First-principles data

compound; symmetry; lab value; method; mean atomic volume [Å^3/atom]
tetragonal Ba8Y4CuW3O24; I4/mmm; -; r2SCAN+U; 15.0
tetragonal Ti2BeGe3Te; P4/nmm; -; r2SCAN; 17.3
LiSr8Co14RuO32; Pm; -; r2SCAN+U; 11.2
tetragonal Sc4GeP2Se; P4/mmm; -; r2SCAN; 19.7
tetragonal Sr3ZrO5; P4/mbm; -; r2SCAN+rVV10; 15.8
triclinic NaSr15Ir8Ta8O48; P1; -; r2SCAN; 12.6
monoclinic In8Ge7O24(CO4); Pm; -; r2SCAN; 12.5
orthorhombic Ga3Cl7; Pna21; volume = 27.80 Å³/atom (diffraction); r2SCAN+rVV10; 26.4
cubic Sc3SbTe3; I4132; -; r2SCAN+rVV10; 28.4
rocksalt CaPo; -; -; HSE06; 35.0
Ba2HfSe4; P42/ncm; -; r2SCAN; 31.3
orthorhombic NaBC; Cmce; -; r2SCAN; 10.3
monoclinic GdAsO4; P21/c; -; r2SCAN; 12.7
triclinic AlSi2B4O5N4(OH); P1; -; r2SCAN; 10.1
orthorhombic Tl3Ni2F7; Cmmm; -; r2SCAN+U+rVV10; 14.9
rhombohedral Ni2Sb; R-3m; -; r2SCAN; 14.7
tetragonal Pd5AlSi; P4/mmm; -; r2SCAN; 14.8
trigonal Bi2PtIr2Te4; P-3m1; -; r2SCAN+rVV10; 25.0
Mg3Co2; P4/mbm; -; r2SCAN; 16.8
Nb5Si3B; P63/mcm; -; r2SCAN; 14.8
tetragonal Mn9Ag2Al5; P4mm; -; r2SCAN; 14.2
orthorhombic Zr2IrAu2In; Amm2; -; LDA; 18.1
RbScTe2O8; P2/c; -; r2SCAN+rVV10; 13.7
tetragonal YHfSb; P4/nmm; -; r2SCAN; 25.0